DFT-PBEsol predicts that tetragonal Ti6CN2 in P4_2/mnm has an enthalpy of formation of -1.23 eV atom⁻¹.
DFT-HSE06 gives the tetragonal Ru4TaTi3(1 1 0) surface in P4/mmm (4.3 Å thick layer) (remark: doubtful) a DOS within ~0.2 eV of EF of 0.458 states/eV per atom.
DFT-r2SCAN gives a neutral titanium-on-bismuth antisite in hexagonal BiTiSe2 in P-6m2 (36-atom cell, μi = μi(pure element)) (remark: doubtful) an energy of formation of -0.72 eV.
HSE06+D3(BJ) gives triclinic SeS7 in P1 a calculated band gap Eg of 2.58 eV.
r2SCAN+D3(BJ) gives a gold-for-cadmium substitution in hexagonal Cd3Ag3Mg2 in P-6m2 (1 in every 9 substituted) (remark: doubtful: it includes the strain energy of another functional's geometry) a substitution energy of -0.71 eV.
DFT-PBEsol gives the (110) surface of TiNb2Mo in F-43m (4.5 Å film) a work function φ of 4.46 eV.
DFT-PBEsol predicts that tetragonal InCuAu in I4mm has a bulk modulus B0 of 116 GPa.
HISS predicts that tetragonal Sn2In2Ag in I4mm has a calculated band gap Eg of 0.00 eV.
TASK gives a 2D form of monoclinic Ge2PtSe2Te2 in C2/m (number of layers: 3) an IP of 5.37 eV.
In experiments on Al6AuDy2Si4 (R-3m), the volume is 19.61 Å³/atom (293 K, diffraction). PET-OMat-S (machine-learned potential) gives rhombohedral Al6AuDy2Si4 in R-3m (remark: not the ground state) an average volume per atom of 19.7 Å^3/atom.
PBEsol+DMFT predicts that cubic AgV4Te8 in F-43m has a largest screened d-shell local moment in the paramagnetic phase of 1.625 Bohr magnetons, a highest instantaneous on-site magnetic moment of the d electrons of 2.387 Bohr magnetons and a m*/m_band of 3.065.
PET-OMat-S (machine-learned potential) gives a molybdenum-for-titanium substitution in hexagonal In3PdIrTi3 in P-6 (1 in every 9 substituted) a substitution energy of 1.54 eV.
SOGGA predicts that a phosphorus-for-nitrogen substitution in orthorhombic Cr3CN in Cmcm (1 in every 6 substituted) (remark: doubtful: it includes the strain energy of another functional's geometry) has a substitution energy of 3.12 eV.
r2SCAN0 gives orthorhombic CoHfSr4O8 in Cmmm a calculated maximum gap around the Fermi energy of 3.628 eV, a calculated highest occupied to lowest unoccupied eigenvalue gap of 3.628 eV and a maximum local spin moment of 1.168 Bohr magnetons.
PBEsol+DMFT gives a sheet of NiSe in R-3m (1 layer) a largest screened d-shell local moment in the paramagnetic phase of 0.116 Bohr magnetons, a highest instantaneous on-site magnetic moment of the d electrons of 1.076 Bohr magnetons and a m*/m_band of 1.338.
r2SCAN+rVV10 gives the trigonal AlMn2O6(10-10) surface in P-31m (16.3 Å thick layer) a calculated band gap Eg of 0.00 eV.
DFT-PBEsol predicts that Ba4ZrRu3O12 in R-3m has an average volume per atom of 13.7 Å^3/atom.
DFT-HSE06 gives the orthorhombic InTl4I5(0 1 0) surface in Immm (10.3 Å thick layer) an average nearest-neighbour interatomic distance of 3.461 Å, a slab thickness d between the centres of the outermost atoms of 6.984 Å and a separation of the closest pair of atoms of 3.415 Å.
DFT-r2SCAN predicts that a carbon-for-boron substitution in tetragonal NiCr2B2 in P4/mbm (1 in every 16 substituted) has a DOS within ~0.4 eV of EF of 0.694 states/eV per atom.
DFT-r2SCAN predicts that the trigonal In2AuNiPd(11-20) surface in P3m1 (6.6 Å thick layer) has a DOS within ~0.2 eV of EF of 0.535 states/eV per atom.
optB88-vdW gives a magnesium-for-lithium substitution in monoclinic InLiP2O7 in P2_1 (1 in every 6 substituted) a net spin magnetisation per cell of 1 Bohr magnetons and a maximum local spin moment of 0.435 Bohr magnetons.
vdW-DF2 predicts that a tungsten-for-vanadium substitution in a sheet of V2PtS6 (1 in every 6 substituted) has a DOS within ~0.4 eV of EF of 0.306 states/eV per atom.
DFT-PBEsol gives rhombohedral Sn6AuPd8 in R-3 a DOS within ~0.4 eV of EF of 0.392 states/eV per atom.
DFT-r2SCAN gives a vanadium-for-tungsten substitution in monoclinic GaWSrO5 in C2/c (1 in every 4 substituted) a maximum local spin moment of 1.488 Bohr magnetons.
vdW-DF-C09 gives a neutral Zn-on-Ga antisite (next to 2 N) in Zn3Ga2Si3N8 in Cmm2 (32-atom cell, from the pure elements) (remark: doubtful: it includes the strain energy of another functional's geometry) an energy of formation of 1.19 eV.
MACE-MPA-0 (machine-learned potential) gives the (100) surface of ScPd2Cu in I4/mmm (10.1 Å film) a surface energy per unit area of 1.44 J m-2.
r2SCAN+SOC gives a neutral missing tin atom in hexagonal Sn3AgPd5 in P6_3/mcm (36-atom cell, μi = μi(pure element)) (remark: doubtful: it includes the strain energy of another functional's geometry) an energy of formation of 1.55 eV.
DFT-PBEsol predicts that rhombohedral Zn2Cd3SSe4 in R3m has an enthalpy of formation of -0.60 eV atom⁻¹.
DFT-r2SCAN gives a neutral missing iridium atom (next to 2 Ir, 8 Nb and 2 Rh) in orthorhombic RhIr3Nb4 in Pmmm (supercell size: 32 atoms) an average outward displacement of the defect's nearest neighbors of -0.009 Å and a maximum host-atom displacement of 0.072 Å.
rVV10 predicts that a sheet of In2TeSe in Cm (1 layer) (remark: doubtful) has an IP of 5.47 eV.
DFT-r2SCAN gives the (11-20) surface of La2AuZnSi2 in P-6m2 (4.3 Å film) a surface energy per unit area of 1.24 J m-2.
DFT-PBEsol predicts that tetragonal Rh4FeMg2Ge in P4/mmm has a DOS within ~0.4 eV of EF of 0.348 states/eV per atom, a degree of spin polarisation around EF of -4.60 % and a maximum local spin moment of 3.294 Bohr magnetons.